| formula | space group | system | theory | remark | cell volume per atom [Å^3/atom] | experimental value |
|---|---|---|---|---|---|---|
| CaMgCl4 | C2/m | +2% uniaxial strain along [010] | PBE+D3(BJ) | - | 25.1 | - |
| fcc nickel | - | - | EAM (force field) | - | 10.9 | volume 10.94 Å³/atom (293 K, diffraction) |
| SrTiNi₂Bi₂ | R3m, No. 160 | -0.8% biaxial strain in the (0001) plane | MACE-MPA-0 (machine-learned potential) | - | 23.2 | - |
| CaPt5 | P6/mmm | - | DFT (PBE) | - | 18.7 | - |
| Ga₂TeSe | P3̄m1, No. 164 | -1.5% uniaxial strain along [1-100] | PBE+D3(BJ) | - | 27.0 | - |
| Hf₃ZrO₈ | I4̄2m, No. 121 | -1% biaxial strain in the (001) plane | DFT (PBE) | - | 11.1 | - |
| Ti₃Hf₂Zr₃Si₈ | Pmm2, No. 25 | - | PET-OMat-S (machine-learned potential) | - | 16.9 | - |
| KBiHf₂O₆ | Amm2, No. 38 | at 10 GPa | PET-OMAD-S (machine-learned potential) | - | 13.1 | - |
| GaAlSb₂ | R3m, No. 160 | +1% biaxial strain in the (0001) plane | PET-MAD-S 1.6 (machine-learned potential) | - | 29.7 | - |
| beta-GaAlO₃ | - | +1.2% biaxial strain in the (010) plane | PET-MAD-S 1.6 (machine-learned potential) | - | 10.0 | - |
| CaIrO3 | Cmcm | -1% biaxial strain in the (001) plane | PET-OMat-S (machine-learned potential) | - | 11.5 | unstrained CaIrO3 (Cmcm): volume 11.31 Å³/atom (205 K, diffraction) |
| InAlP₂ | P3m1, No. 156 | +1% uniaxial strain along [1-100] | DFT (PBEsol) | - | 22.9 | - |
| Fe2CoNi | P4/mmm | - | PET-OMat-S (machine-learned potential) | doubtful: it relaxed to a cell whose proportions differ from the given one's by over 8% | 11.4 | - |
| Co₃Pt₂Ni₃ | P4̄m2, No. 115 | - | SevenNet-l3i5 (machine-learned potential) | - | 12.1 | - |
| CaNi₇Cd₂In₄ | Ibam, No. 72 | - | DFT (PBE) | - | 16.8 | - |
| Li3Ag3Cl5Br | P3m1 | - | SevenNet-l3i5 (machine-learned potential) | - | 20.3 | - |
| Li2TlVO4 | P2/c | - | PBE+U | - | 11.1 | - |
| Sb₂SSeI₂ | Pmn2₁, No. 31 | +2.4% uniaxial strain along [010] | PBE+D3(BJ) | - | 30.3 | - |
| KLaCd₂O₄ | P4/mmm, No. 123 | +0.5% uniaxial strain along [100] | SevenNet-0 (machine-learned potential) | - | 16.9 | - |
| GeSi₂O₆ | C2, No. 5 | +2.4% uniaxial strain along [100] | MACE-MPA-0 (machine-learned potential) | - | 13.8 | - |
| ThGa | Pnma, No. 62 | -1.5% uniaxial strain along [001] | r2SCAN meta-GGA | - | 25.6 | unstrained ThGa (Pnma): volume 25.58 Å³/atom (diffraction) |
| SnSiGe2 | Pmm2 | at 3 GPa | DFT (PBE) | - | 24.6 | - |
| GaAl₆P₇ | Cm, No. 8 | -3% biaxial strain in the (010) plane | r2SCAN meta-GGA | - | 19.7 | - |
| rock-salt LaS | Fm-3m | - | WC | - | 24.6 | volume 25.08 Å³/atom (diffraction) |